[Boltzmann equation in PET-MAD, on a structure that the potential relaxed and DFT didn't] CuKO2Pd [Pnma], temperature: 300: mean phonon thermal conductivity κ_ph at 300 K from the Peierls-Boltzmann equation with a learned interatomic potential = 1.93 W m⁻¹ K⁻¹, largest eigenvalue of the κ_l tensor at 300 K (MLIP + BTE) = 3.36 W m⁻¹ K⁻¹, lattice thermal conductivity along the least conductive direction at 300 K (BTE, machine-learned potential) = 0.60 W m⁻¹ K⁻¹, ratio of maximum to minimum directional lattice thermal conductivity at 300 K from the Boltzmann transport equation with a machine learning interatomic potential = 5.62, κ_L,avg (300 K, isotopically pure, BTE, MLIP) = 1.96 W m⁻¹ K⁻¹, avg. phonon linewidth/frequency (300 K, BTE, ML potential) = 4.3 %
[Boltzmann equation in PET-MAD, on a structure that the potential relaxed and DFT didn't] NaNbSTe [P6_3mc], temperature: 300: mean phonon thermal conductivity κ_ph at 300 K from the Peierls-Boltzmann equation with a learned interatomic potential = 8.18 W m⁻¹ K⁻¹, largest eigenvalue of the κ_l tensor at 300 K (MLIP + BTE) = 11.05 W m⁻¹ K⁻¹, lattice thermal conductivity along the least conductive direction at 300 K (BTE, machine-learned potential) = 2.45 W m⁻¹ K⁻¹, ratio of maximum to minimum directional lattice thermal conductivity at 300 K from the Boltzmann transport equation with a machine learning interatomic potential = 4.51, κ_L,avg (300 K, isotopically pure, BTE, MLIP) = 8.39 W m⁻¹ K⁻¹, avg. phonon linewidth/frequency (300 K, BTE, ML potential) = 1.0 %
[Boltzmann equation in PET-MAD (on a structure that the potential relaxed and DFT didn't)] CaGeSr [Pnma], temperature: 300: mean phonon thermal conductivity κ_ph at 300 K from the Peierls-Boltzmann equation with a learned interatomic potential = 2.10 W m⁻¹ K⁻¹, largest eigenvalue of the κ_l tensor at 300 K (MLIP + BTE) = 2.20 W m⁻¹ K⁻¹, lattice thermal conductivity along the least conductive direction at 300 K (BTE, machine-learned potential) = 2.00 W m⁻¹ K⁻¹, ratio of maximum to minimum directional lattice thermal conductivity at 300 K from the Boltzmann transport equation with a machine learning interatomic potential = 1.09, κ_L,avg (300 K, isotopically pure, BTE, MLIP) = 2.20 W m⁻¹ K⁻¹, avg. phonon linewidth/frequency (300 K, BTE, ML potential) = 1.3 %
[Boltzmann equation in PET-OMat, on a structure that the potential relaxed and DFT didn't] FeOsSiTi [P4/nmm], temperature: 300: mean phonon thermal conductivity κ_ph at 300 K from the Peierls-Boltzmann equation with a learned interatomic potential = 17.33 W m⁻¹ K⁻¹, largest eigenvalue of the κ_l tensor at 300 K (MLIP + BTE) = 19.14 W m⁻¹ K⁻¹, lattice thermal conductivity along the least conductive direction at 300 K (BTE, machine-learned potential) = 13.73 W m⁻¹ K⁻¹, ratio of maximum to minimum directional lattice thermal conductivity at 300 K from the Boltzmann transport equation with a machine learning interatomic potential = 1.39, κ_L,avg (300 K, isotopically pure, BTE, MLIP) = 18.05 W m⁻¹ K⁻¹, avg. phonon linewidth/frequency (300 K, BTE, ML potential) = 0.5 %
[Boltzmann equation in PET-MAD (on a structure that the potential relaxed and DFT didn't)] CuRu2Sb3Ti3 [Imm2], temperature: 300: mean phonon thermal conductivity κ_ph at 300 K from the Peierls-Boltzmann equation with a learned interatomic potential = 7.20 W m⁻¹ K⁻¹, largest eigenvalue of the κ_l tensor at 300 K (MLIP + BTE) = 7.90 W m⁻¹ K⁻¹, lattice thermal conductivity along the least conductive direction at 300 K (BTE, machine-learned potential) = 6.60 W m⁻¹ K⁻¹, ratio of maximum to minimum directional lattice thermal conductivity at 300 K from the Boltzmann transport equation with a machine learning interatomic potential = 1.20, κ_L,avg (300 K, isotopically pure, BTE, MLIP) = 7.30 W m⁻¹ K⁻¹, avg. phonon linewidth/frequency (300 K, BTE, ML potential) = 0.9 %
[Boltzmann equation in PET-OMat, on a structure that the potential relaxed and DFT didn't] Ag2BaCeO4 [C2/m], temperature: 300: mean phonon thermal conductivity κ_ph at 300 K from the Peierls-Boltzmann equation with a learned interatomic potential = 4.18 W m⁻¹ K⁻¹, κ_L,avg (300 K, isotopically pure, BTE, MLIP) = 4.19 W m⁻¹ K⁻¹, avg. phonon linewidth/frequency (300 K, BTE, ML potential) = 3.3 %, relative coherence contribution to the lattice thermal conductivity at 300 K (BTE, machine-learned potential) = 4 %, Γ_4ph/Γ_total of heat-carrying modes (300 K, BTE, ML potential) = 11 %, MFP below which phonons contribute 50% of κ_lat at 300 K (ML potential, BTE) = 55.1 nm
[Boltzmann equation in PET-MAD, on a structure that the potential relaxed and DFT didn't] O4PY [I4_1/amd], temperature: 300, grain: 20: mean phonon thermal conductivity κ_ph at 300 K from the Peierls-Boltzmann equation with a learned interatomic potential = 16.61 W m⁻¹ K⁻¹, largest eigenvalue of the κ_l tensor at 300 K (MLIP + BTE) = 24.36 W m⁻¹ K⁻¹, lattice thermal conductivity along the least conductive direction at 300 K (BTE, machine-learned potential) = 12.74 W m⁻¹ K⁻¹, ratio of maximum to minimum directional lattice thermal conductivity at 300 K from the Boltzmann transport equation with a machine learning interatomic potential = 1.91, κ_L,avg (300 K, isotopically pure, BTE, MLIP) = 16.65 W m⁻¹ K⁻¹, avg. phonon linewidth/frequency (300 K, BTE, ML potential) = 1.0 % [experimental value: thermal conductivity = 12.02 W/(m K) (polycrystal, 98% dense, 293 K, from thermal diffusivity and specific heat)]
[Boltzmann equation in PET-MAD, on a structure that the potential relaxed and DFT didn't] Cu2Se8Sn3Tl2 [C2/m], temperature: 300: mean phonon thermal conductivity κ_ph at 300 K from the Peierls-Boltzmann equation with a learned interatomic potential = 0.60 W m⁻¹ K⁻¹, largest eigenvalue of the κ_l tensor at 300 K (MLIP + BTE) = 0.88 W m⁻¹ K⁻¹, ratio of maximum to minimum directional lattice thermal conductivity at 300 K from the Boltzmann transport equation with a machine learning interatomic potential = 4.11, κ_L,avg (300 K, isotopically pure, BTE, MLIP) = 0.60 W m⁻¹ K⁻¹, avg. phonon linewidth/frequency (300 K, BTE, ML potential) = 4.5 %, Γ_4ph/Γ_total of heat-carrying modes (300 K, BTE, ML potential) = 14 %